HSE06@PBE run on ordered GeS0.5Se0.5 (Pmc21, No. 26), 2D form, 2 layers (remark: doubtful) finished: E_vac − E_VBM = 4.89 eV [expt.: GeS0.5Se0.5 (alloy, Pnma): ionisation energy = 5.6 eV (XPS)]
PET-OMat-S (machine-learned potential) run on cubic dimagnesium silicide finished: bulk modulus = 61 GPa [expt.: bulk modulus = 57 GPa]
DFT-r2SCAN run on ordered Ge0.5SiSn0.5C(100) surface (I-4m2, No. 119), 6.9 Å film finished: surface formation energy = 1.42 J/m^2
DFT-PBEsol run on Sc2SeTe2 (P-6m2, No. 187) (remark: doubtful) finished: electronic density of states near the Fermi level (within about 0.2 eV) = 0.068 states/eV per atom
DFT-PBEsol run on VGaSb(0001) surface (P3112, No. 151), 11.6 Å film finished: mean nearest-neighbour (NN) spacing = 2.662 angstrom, separation of the film's two opposite outermost atomic planes = 9.892 angstrom, smallest interatomic separation = 2.558 angstrom
DFT-PBE run on GaAl5N3P3 (Cm, No. 8), Ge substitutional on Al (GeAl) (site 1 of 5), 1 in 15 finished: unit-cell parameter a = 12.78 angstrom, b-axis lattice constant = 3.561 angstrom, lattice constant c = 8.517 angstrom, ⟨d⟩ from the doped site to its 3 NNs = 2.148 angstrom, relative variation of the volume per atom = 1.461 %
PBE+D3(BJ) run on ordered MoS0.5Se1.5 (C2/m, No. 12), 2D form, 1 layer (remark: doubtful) finished: E_vac − E_VBM = 5.59 eV
DFT (LDA) run on ordered CuInS0.5Se1.5 (C2, No. 5) finished: formation enthalpy = -0.45 eV atom⁻¹
DFT-PBE run on HfSi (hafnium monosilicide) (P63/mmc, No. 194), (10-10)-oriented surface, 6.5 Å film finished: electronic density of states near the Fermi level (within about 0.2 eV) = 0.324 states/eV per atom
RPBE run on ordered In0.5Ga1.5O3 (Cm, No. 8), neutral missing O atom (VO) (site 2 of 6), 30-atom cell, from the pure elements (remark: doubtful: it includes the strain energy of another functional's geometry) finished: formation energy = 3.34 eV
SevenNet-0 (machine-learned potential) run on Al5Ga3P7Sb (Cm) finished: modulus of rigidity (Hill average) = 31.13 GPa, aggregate Young's modulus Y (VRH) = 82.22 GPa, maximum phonon frequency at Γ (simulation cell) = 426.4 1/cm, enthalpy of mixing ΔH_mix from the Cm end members Ga8P7Sb and Al8P7Sb = 0.739 meV per atom, Voigt-Reuss-Hill Poisson ratio ν_VRH = 0.320, hardness (Vickers, empirical estimate) = 4.701 GPa
MACE-MPA-0 (machine-learned potential) run on Mg4CdO5 (Immm) finished: bulk modulus = 142 GPa
DFT-PBEsol run on Ti2NbN3 (I4/mmm) finished: atomic volume = 9.7 Å3/atom
DFT-r2SCAN run on HfSnS4 (Imma), (110) surface, 10.3 Å film finished: surface formation energy = 0.43 J/m^2
EAM (force field) run on CoFe (Imma) finished: atomic volume = 11.4 Å3/atom [expt.: CoFe (Pm-3m): volume = 11.66 Å³/atom (diffraction)]
DFT-HSE06 run on ZnWO4 (P2/c) finished: theoretical energy band gap = 4.27 eV